DFT results

r2SCAN run on Rh2O3(II)-type Al2O3 (100) finished: ionization potential = 6.34 eV
r²SCAN+rVV10 run on GaAs (110) finished: ionization potential = 5.16 eV [experimental value: ionisation energy 5.47 eV ((110) face)]
r²SCAN+rVV10 run on CaSbO2Cl (100) (space group P21/m) finished: ionization potential = 6.73 eV
r2SCAN run on BaAl2Sb2O7 (0001) (space group R32) finished: ionization potential = 4.84 eV
r²SCAN+rVV10 run on RbTlGeS3 (010) (space group C2/m) finished: ionization potential = 5.21 eV
r2SCAN run on LiCaSb (210) (space group Pnma) finished: ionization potential = 4.30 eV
r²SCAN+rVV10 run on KSnS3 (010) (space group P-1) finished: ionization potential = 5.00 eV
r2SCAN run on RbZn4As3 (space group P4/mmm), (001) surface finished: ionization potential = 1.59 eV
r²SCAN+rVV10 run on CsH2AsO4 (110) (space group Fdd2) finished: ionization potential = 6.63 eV
r2SCAN run on alpha′-Ga2S3 (010) (space group Cc) finished: ionization potential = 6.32 eV
r²SCAN+rVV10 run on Nowotny–Juza LiZnP (110) finished: ionization potential = 4.17 eV
r²SCAN+rVV10 run on KInO2 (space group R-3m), (10-14) surface finished: ionization potential = 4.56 eV
r2SCAN run on Ba2PI (10-14) (space group R-3m) finished: ionization potential = 3.43 eV
r2SCAN run on antifluorite Mg2Si (111) finished: ionization potential = 3.36 eV
r2SCAN run on CaCr2Se4 (111) (space group P2/m) finished: ionization potential = 4.88 eV
r2SCAN run on orthorhombic CaHfO3 (001) finished: ionization potential = 6.14 eV